DFT results

## CaWF6 (space group P312)
HSE06 hybrid DFT results
calculated band-gap energy: 0.0 eV

## Ba2SrV2O8 (space group R-3m)
OFR2 results
calculated band-gap energy: 3.8 eV

## CdI2-type VI2 (space group P-3m1)
HSE06+D3 results
calculated band-gap energy: 3.5 eV

## CuInTe2 (space group I-42d)
HSE06 hybrid DFT results
calculated band-gap energy: 1.0 eV
experiment: band gap 1.0 eV

## Y₃LuB₄ (space group Cm), (001) biaxial strain, ε = +0.8%
DFT-LDA results
calculated band-gap energy: 0.0 eV

## SnSiO4 (space group I-4)
DD-RSH-CAM results
calculated band-gap energy: 7.9 eV

## Al2Sn2SeS3 (space group Fmm2)
HSE06 hybrid DFT results
calculated band-gap energy: 0.0 eV

## CdHgSTe (space group Cm)
GGA-PBEsol results
calculated band-gap energy: 0.0 eV

## InAl₄Sb₃As₂ (space group R3m)
HSE06 hybrid DFT results
calculated band-gap energy: 1.1 eV

## Sr₂Si₃Al (space group P6̄m2)
HISS results
calculated band-gap energy: 0.0 eV

## BaSrTe₂O₈ (space group R3̄)
HSE06 hybrid DFT results
calculated band-gap energy: 4.6 eV

## ZrGeO4 (space group Cmmm)
AM05 results
calculated band-gap energy: 1.3 eV

## FrBaF₃ (space group R3c)
HSE06 hybrid DFT results
calculated band-gap energy: 7.2 eV

## wurtzite ZnS, [0001]–[11̄00] shear strain: +0.75%
HSE06 hybrid DFT results
calculated band-gap energy: 3.5 eV
experiment: unstrained ZnS (2H, P63mc): band gap 3.91 eV (2 K, gap at Gamma)

## Zr₂VRe (space group R3̄m)
HSE06 hybrid DFT results
calculated band-gap energy: 0.0 eV

## Ba2Cd2Au4LiZn (space group C222)
r2SCAN+SOC results
calculated band-gap energy: 0.0 eV